Compound	Symmetry	Case	Method	Remark	Result	expt.
SnGe₃Si₂N₈	#160	-	HSE06	-	calculated electronic band gap 3.35 eV	-
Hf2MoPt	P4/mmm	-	PBEsol	-	lowest zone-centre optic mode frequency (negative when imaginary) 84.76 cm^-1; phonon-limited in-plane resistivity ρab at 300 K 14.92 μΩ·cm; phonon-limited resistivity along the c axis at 300 K 21.10 μΩ·cm; λe-ph 0.363; mean free path of electrons at 300 K 8.177 nm	-
intermetallic TaVPt₂	#123	-	AM05	-	mean density of states in a window of roughly ±0.4 eV centred on EF 0.767 states/eV per atom	-
Sn₃GeS₈	#5	-	r2SCAN	-	volume 27.8 A^3/atom	-
ZrNbN₂ (zirconium niobium nitride)	#123	-	optB88-vdW	doubtful: the pseudopotential, basis or grid may have caused an error	volume 11.6 A^3/atom	-
intermetallic MgYIr₂Ga₂	#164	-	BLYP	-	calculated electronic band gap 0.00 eV	-
In4AlP5	R3m	-	GW (G0W0@r2SCAN)	-	calculated Eg (direct) 1.746 eV	Al0.2In0.8P (P63mc): band gap 1.8 eV (nanostructure, 300 K, broad cathodoluminescence peak assigned to the shell)
MgIn₂SnAs₄ (magnesium indium tin arsenide)	#121	at 0.5 gigapascals	SCAN	-	calculated Eg (direct) 0.471 eV	-
intermetallic Cu₃Ni₃Sn₂	#69	(100) biaxial strain, ε∥ = +3%, ε⊥ = 0	WC	-	calculated electronic band gap 0.00 eV	-
Sc2AsPSe8	C2	-	SevenNet-0+D3(BJ) (machine-learned potential)	-	E_f -0.68 eV/atom	-
Hf2Te	I4/mmm	-	r2SCAN	-	phonon-limited in-plane resistivity ρab at 300 K 31.98 μΩ·cm; phonon-limited resistivity along the c axis at 300 K 25.89 μΩ·cm; λe-ph 0.581; mean free path of electrons at 300 K 4.387 nm	-
Y₅InN₆ (yttrium indium nitride)	#10	-	PET-MAD-S 1.6 (machine-learned potential)	-	E_f -1.67 eV/atom	-
Li2AgPSe2S2	Fmm2	-	HSE06	doubtful: it includes the strain energy of another functional's geometry	mixing enthalpy with respect to I-42m Li₂AgPS₄ and I-42m Li₂AgPSe₄ 4.714 meV/atom	-
intermetallic BaMgZnGa₂	#119	-1% axial strain in the [110] direction	r2SCAN	-	volume 23.6 A^3/atom	-
TaSi2C3	P63mc	-	HSE12+SOC	-	calculated electronic band gap 0.00 eV	-
intermetallic PdNiAuIn	#47	-2% isotropic strain within the (001) plane	PBEsol	-	mean density of states in a window of roughly ±0.2 eV centred on EF 0.280 states/eV per atom; elastic strain energy 9.280 meV/atom; mean in-plane stress (negative in compression) -5.084 GPa	-
Ga4Sb3P	P-43m	-	LDA	-	volume 25.6 A^3/atom	-
Al₃GaP₂Sb₂	#8	-	BEEF-vdW	-	E_f -0.32 eV/atom	-
copper zinc silicon sulfide (Cu₂ZnSiS₄)	#7	+0.75% isotropic strain within the (001) plane	PBEsol	without LO-TO splitting	ω_max(Γ) 497 cm^-1	-
intermetallic ScZr₃	#187	-	r2SCAN	-	phonon-limited in-plane resistivity ρab at 300 K 69.48 μΩ·cm; phonon-limited resistivity along the c axis at 300 K 111.8 μΩ·cm; λe-ph 0.564; mean free path of electrons at 300 K 2.904 nm	-
zircon (ZrSiO₄)	-	+4.5% isotropic strain within the (110) plane	r2SCAN+D3(BJ)	without LO-TO splitting	ω_max(Γ) 952 cm^-1	unstrained ZrSiO4 (zircon, tetragonal, I41/amd): highest zone-centre phonon 1008 cm⁻¹ (Raman spectroscopy)
V2Mn3Al	Cmmm	-0.8% uniaxial strain along [100]	PBEsol	doubtful	volume 11.6 A^3/atom	-
intermetallic Co₂PdPt₅	#139	+2.4% axial strain in the [001] direction	HSE06	-	total magnetic moment per atom 0.88 Bohr magnetons per atom	-
ZnMg₅S₂Se₂Te₂	#1	-	r2SCANh	-	calculated electronic band gap 2.82 eV	-
Ga₂BaSe₂Te₂	#66	-	r2SCAN	-	a-axis lattice constant 6.581 Å; unit-cell edge length b 11.92 Å; lattice parameter c 11.80 Å; crystallographic density Dx 4.950 g/cc; average nearest-neighbour interatomic distance 2.639 Å	-
TiNbCAs	P-6m2	-	PET-OMat-S (machine-learned potential)	-	elastic stiffness c44 158.9 GPa; νH 0.245; polycrystalline P-wave velocity 6.966 km s⁻¹; aggregate shear-wave velocity VS 4.046 km s⁻¹; Debye temperature from elastic constants 555.7 K	-
MgZrZn2	Fm-3m	-	vdW-DF-cx	-	mean density of states in a window of roughly ±0.2 eV centred on EF 0.323 states/eV per atom; mean Fermi velocity ⟨vF⟩ 5.424 10⁵ m/s	-
C49 zirconium disilicide	-	(001) biaxial strain, ε∥ = -3%, ε⊥ = 0	PET-OMat-S (machine-learned potential)	-	elastic strain energy 25.91 meV/atom; mean in-plane stress (negative in compression) -8.877 GPa	-
intermetallic CaRhAl	#189	-	HSE06	-	E_f -0.70 eV/atom	-
Al₂Se₅ (aluminum selenide)	#87	-	HSE06	-	calculated Eg (direct) 2.561 eV	-
intermetallic Au₂AgCoIn₂	#5	-	LDA	not the ground state	mean density of states in a window of roughly ±0.2 eV centred on EF 0.581 states/eV per atom; highest spin moment of any atom 0.000 Bohr magnetons	-
NiCu4	I4/m	+2.4% biaxial strain in the (001) plane, other dimensions held	r2SCAN	-	lowest zone-centre optic mode frequency (negative when imaginary) 151.2 cm^-1	-